Calculated properties

crystal & symmetry & case & functional & remark & net moment [μB/atom] & experiment \\
\hline
RuFe & #65 & under an applied pressure of 12 GPa & PBEsol & - & 1.6 & - \\
MnZn & #221 & - & PBE & not the ground state & 1.5 & - \\
Sr2FeO2Br2 & I4/mmm & - & PBE+D3(BJ) & - & 0.5 & - \\
BaPbFeBiO₆ & #216 & ferromagnetic (001) planes stacked antiferromagnetically & PBEsol & - & 0.0 & - \\
Mg4CdCuO6 & P2/m & - & LDA & - & 0.1 & - \\
KLaFeTaO₆ & #99 & - & HSE06 & not the ground state & 0.5 & - \\
VNbO₄ & #65 & (001) in-plane biaxial strain of +3% & LAK & - & 0.3 & - \\
CuZn3O4 & P3m1 & on the lattice of CdZn3O4 & PBE+U+D3(BJ) & doubtful: the run may have ended in a false, metastable or unconverged electronic or spin state & 0.0 & - \\
Sr₄Ti₂MnO₁₀ & #139 & - & PBE+U & - & 0.2 & - \\
Fe₂AlB₂ MAB phase & - & - & LDA (VWN) & - & 0.5 & saturation moment per atom 0.5 μB (orthorhombic AlFe2B2 type, powder, SQUID magnetometry) \\
face-centered cubic Co & - & - & WC+SOC & - & 1.6 & saturation moment per atom 1.751 μB (fcc, extrapolated from measurements above the hcp-fcc transformation) \\
VSeO₄ & #14 & - & PBE+U & - & 0.2 & - \\
D03 Fe₃Ga & #225 & - & PBE & - & 1.6 & - \\
Ba₂VNbO₆ & #123 & +1.5% strain applied along the [001] axis & PBE & - & 0.2 & - \\
Eu2OSe & R-3m & - & PBE & - & 3.5 & - \\
orthorhombic MnP & - & under uniaxial strain of +3% in the [010] direction, other dimensions fixed & PBE & - & 0.7 & unstrained MnP (Pnma): net moment 0.645 μB/atom (roughly, in the ferromagnetic phase, which becomes helical below 50 K) \\